At the DFT (PBE) level, CrFeCoSi (F-43m, no. 216) (remark: doubtful) shows a net spin moment of 0.69 μ_B/atom. When CrFeCoSi (alloy, Fm-3m) is measured, the saturation moment per atom is 0.705 μB (saturation magnetization). According to DFT (PBEsol), rhombohedral BiFeO3 (ε_[1-100] = -2%, uniaxial) has a net spin moment of 0.00 μ_B/atom. Experiment gives BiFeO3 (perovskite) a saturation moment per atom of 0.01 μB (in a saturating field, 5 K, weak ferromagnetism of canted antiferromagnet, epitaxial film, SQUID magnetometry). At the DFT (PBE) level, Fe3RhN (Pm-3m, no. 221) ((111) biaxial strain, ε = -0.8%) shows a net spin moment of 1.39 μ_B/atom. Experiment gives unstrained Fe3RhN (Pm-3m) a saturation moment per atom of 1.66 μB (powder, saturation magnetisation). At the DFT (PBEsol) level, LiAlFe4Se8 (F-43m, no. 216) (in the unit cell of LiAlCo4Se8) shows a net spin moment of 0.29 μ_B/atom. According to DFT (PBE), ZrMn4Al8 (I4/mmm, no. 139) has a net spin moment of 0.00 μ_B/atom. According to DFT (PBEsol), LiSrTiH6 (F-43m, no. 216) (ε_[111] = -3%, uniaxial) has a net spin moment of 0.11 μ_B/atom. According to DFT (PBE), LaBiFe2O6 (R3, no. 146) ((0001) biaxial strain, ε = -1%) has a net spin moment of 0.00 μ_B/atom. At the DFT-LDA level, Fe3Co3PtNi5 (Pm) shows a net spin moment of 1.34 μ_B/atom. At the PBE+U level, Eu2Ni2In (P4/mbm, no. 127) shows a net spin moment of 2.81 μ_B/atom. At the r2SCAN meta-GGA level, MnFeCo2Ni4 (P-4m2, no. 115) shows a net spin moment of 1.58 μ_B/atom. At the r2SCAN+rVV10 level, face-centered cubic Co shows a net spin moment of 1.80 μ_B/atom. Measurements on Co (Fm-3m) find a saturation moment per atom of 1.7 μB (close-packed cubic). At the DFT (PBE) level, NiAs-type MnSb (P63/mmc, no. 194) ((0001) biaxial strain, ε = +2%) shows a net spin moment of 1.64 μ_B/atom. Experiment gives unstrained MnSb (NiAs type, P63/mmc) a saturation moment per atom of 1.8 μB. According to DFT (PBE), Ti3Ru5 (Im-3m, no. 229) (in the unit cell of Ti3Fe5) has a net spin moment of 0.12 μ_B/atom. At the AM05 level, LaMnSi2 (Cmcm, no. 63) ((100) biaxial strain, ε = -3%) shows a net spin moment of 0.42 μ_B/atom. When LaMnSi2 (Cmcm) is measured, the net moment is 0.45 μB/atom (extrapolated to infinite field, at 4.2 K, by magnetic measurements, on a polycrystal). At the DFT (PBE) level, MnFe3 (P4/mmm) shows a net spin moment of 1.84 μ_B/atom. According to DFT (PBE), Mg2VAu5B2 (P4/mbm) has a net spin moment of 0.00 μ_B/atom. According to SCAN, YReFe2Si2 (Cmmm, no. 65) has a net spin moment of 0.65 μ_B/atom. According to DFT (PBEsol), Al3V2As3 (R32, no. 155) (ferromagnetic) has a net spin moment of 0.28 μ_B/atom. At the DFT (PBEsol) level, Sr2MnTeO6 (I4/m, no. 87) shows a net spin moment of 0.50 μ_B/atom. According to DFT (PBEsol), Li2FeSe3 (C2/m, no. 12) has a net spin moment of 0.32 μ_B/atom. At the r2SCAN meta-GGA level, C15 ZrFe2 (Fd-3m) shows a net spin moment of 1.18 μ_B/atom. Measurements on it find a saturation moment per atom of 1.03 μB (MgCu2 type). At the revTPSS level, Li2FeO2 (P-3m1) (on the lattice of Li2MnO2) shows a net spin moment of 0.80 μ_B/atom. At the DFT (PBEsol) level, CrN (Fm-3m, no. 225) (in the unit cell of NbN) shows a net spin moment of 1.42 μ_B/atom. According to SCAN, BaFe2TiO6 (R3, no. 146) (ε_[0001] = -1%, uniaxial) has a net spin moment of 0.00 μ_B/atom.